## trigonal AlBP₂ (P3m1), (0001) plane strained biaxially by +1%
DFT (r2SCAN) results
m_h* (harmonic average over directions): 0.425 m0
energy difference ΔE with respect to the unstrained lattice: 2.311 meV/atom
average of the two in-plane principal stresses (tension taken as positive): 2.366 GPa

## cubic SRO, 5 GPa
DFT (PBE) results
average volume per atom: 12.3 Å3/atom
experimental value: SrRuO3 (Pnma) at ambient pressure: volume 12.08 Å³/atom (diffraction)

## rhombohedral MnZrO₃ (R3c)
PBE+U results
average volume per atom: 12.5 Å3/atom

## rhombohedral SnGeSe₂ (R3̄m), (0001) plane strained biaxially by -1%
DFT (PBE) results
energy difference ΔE with respect to the unstrained lattice: 1.432 meV/atom
average of the two in-plane principal stresses (tension taken as positive): -0.911 GPa

## hexagonal TaNbC₂ (P6̄), (0001) plane strained biaxially by +1.2%
PET-MAD-S 1.6 (machine-learned potential) results
average volume per atom: 12.5 Å3/atom

## rhombohedral As₂SeTe₂ (R3̄m)
PBE+D3(BJ) results
density: 6.305 g cm⁻³
average distance from each atom to its closest neighbor: 2.805 Å
lattice parameter a: 3.945 Å
c-axis length: 28.37 Å
smallest separation between any tellurium atom and another atom: 2.803 Å

## rock-salt MnO (Fm-3m)
DFT (PBEsol) results
remark: not the ground state
average volume per atom: 10.2 Å3/atom
experimental value: volume 11.02 Å³/atom (diffraction)

## orthorhombic Sr₂BiTaO₆ (Amm2), (010) plane strained biaxially by -1%
DFT (PBEsol) results
average volume per atom: 16.3 Å3/atom

## orthorhombic Al₄PAs₂Sb (Pmm2), uniaxial strain ε = -1% along [001]
GLLB-SC results
computed band-gap energy: 1.80 eV

## RuNi3Si8 (Cmmm), +1% biaxial strain in the (001) plane
MACE-MPA-0 (machine-learned potential) results
average volume per atom: 14.0 Å3/atom

## VSnSe₄, isolated sheet, +1% in-plane uniaxial strain perpendicular to the shortest lattice vector, other dimensions fixed
DFT (PBEsol) results
remark: doubtful
net magnetic moment μ: 0.13 μB per atom

## rock-salt VH (Fm-3m)
DFT-LDA results
density: 5.945 g cm⁻³
average distance from each atom to its closest neighbor: 1.936 Å
lattice parameter a: 3.872 Å
⟨d_NN⟩ (H site, 6-fold coordination): 1.936 Å
experimental value: VH (phase not stated): density 5.4 g/cm³

## MnPtNi2 (Pmm2)
DFT (PBE) results
E_f: -0.14 eV/atom

## W4Se7Te (P3m1), +3% biaxial strain in the (0001) plane
GFN1-xTB (tight binding) results
m_h* (harmonic average over directions): 0.597 m0
energy difference ΔE with respect to the unstrained lattice: 19.65 meV/atom
average of the two in-plane principal stresses (tension taken as positive): 5.266 GPa

## monoclinic KLaCrO₃ (C2), (001) plane strained biaxially by +2.4%, remaining dimensions unchanged
hybrid DFT (HSE06) results
net magnetic moment μ: 0.00 μB per atom

## trigonal Mg₆S₅Se (P3m1), (101̄0) plane strained biaxially by +1%
PBE0@PBE results
computed E_g^dir: 4.313 eV

## trigonal CdZnTe₂ (P3m1)
PBE+D3 results
Hill-averaged shear modulus G_H: 16.29 GPa
Young's modulus E in the Hill approximation: 43.40 GPa
elastic stiffness c11: 65.15 GPa
elastic stiffness c12: 33.63 GPa
elastic stiffness c13: 26.89 GPa

## zinc-blende indium(III) arsenide, uniaxial strain ε = -2% along [001]
GFN1-xTB (tight binding) results
energy difference ΔE with respect to the unstrained lattice: 0.796 meV/atom
σ (uniaxial, tension positive): -0.442 GPa

## orthorhombic WTiO₄ (Cmmm), uniaxial strain ε = -3% along [100]
DFT (PBEsol) results
electronic DOS in a window of about ±0.2 eV centered on the Fermi energy: 0.619 states/eV per atom

## monoclinic BiSbSeTe₂ (C2/m), (100) plane strained biaxially by -0.8%
r2SCAN+D3(BJ) results
lattice parameter a: 20.73 Å
b: 4.214 Å
c-axis length: 7.311 Å
density: 6.963 g cm⁻³
average distance from each atom to its closest neighbor: 2.990 Å
minimum first-shell distance around Sb: 2.949 Å

## trigonal Zn₃S₂Se (P3m1), P3m1 ordering, 33% unlike pairs
HSEsol results
computed E_g^dir: 2.626 eV

## trigonal Pb₂Sc₂Se₅ (P3m1), P3m1 ordering, 29% unlike pairs
rev-vdW-DF2 results
electronic DOS in a window of about ±0.4 eV centered on the Fermi energy: 0.369 states/eV per atom
total energy with respect to the P3̄m1 configuration with 29% unlike-atom pairs: 63.17 meV/atom

## trigonal MgCd₂S₂Se (P3m1), (112̄0) plane strained biaxially by -2.4%
MACE-MPA-0 (machine-learned potential) results
average volume per atom: 25.9 Å3/atom

## rhombohedral Zr₄C₃ (R3̄m)
DFT-LDA results
electronic DOS in a window of about ±0.2 eV centered on the Fermi energy: 0.428 states/eV per atom

## Hf2VN3 (P2/m), +2.4% biaxial strain in the (001) plane, other dimensions held
DFT (PBEsol) results
electronic DOS in a window of about ±0.4 eV centered on the Fermi energy: 0.423 states/eV per atom
spin polarisation near the Fermi level: 20.89 %
maximum spin magnetic moment on a single atom: 1.455 Bohr magnetons
energy difference ΔE with respect to the unstrained lattice: 21.51 meV/atom
average of the two in-plane principal stresses (tension taken as positive): 13.40 GPa

## tetragonal In₃AsSb₂ (I4̄m2)
DFT (PBEsol) results
min. optical phonon freq. at Γ (imag. as negative): 33.61 cm-1

## orthorhombic CdZnSb₄ (F222)
DFT (PBE) results
density: 6.010 g cm⁻³
average distance from each atom to its closest neighbor: 2.802 Å
lattice parameter a: 4.973 Å
b: 11.96 Å
c-axis length: 12.35 Å
⟨d_NN⟩ (Sb site, 4-fold coordination): 2.866 Å

## VPt2Te6, sheet
DFT (r2SCAN) results
net magnetic moment μ: 0.20 μB per atom

## tetragonal SiGe (I4̄m2)
DFT (PBE) results
electronic DOS in a window of about ±0.2 eV centered on the Fermi energy: 0.376 states/eV per atom
Fermi-surface average of v_F: 13.03 10⁵ m/s

## tetragonal PbBiSbTe₄ (I4̄m2)
PBE+SOC results
remark: doubtful: it includes the strain energy of another functional's geometry
E_f: -0.09 eV/atom

## tetragonal BaPb₃Al₂Bi₂O₁₂ (I4mm)
DFT (PBEsol) results
remark: without LO-TO splitting
top zone-centre optical mode: 738 cm-1

## orthorhombic zinc metasilicate (Imm2), (010) plane strained biaxially by +1%
DFT (PBEsol) results
m_h* (harmonic average over directions): 0.958 m0
energy difference ΔE with respect to the unstrained lattice: 2.627 meV/atom
average of the two in-plane principal stresses (tension taken as positive): 5.095 GPa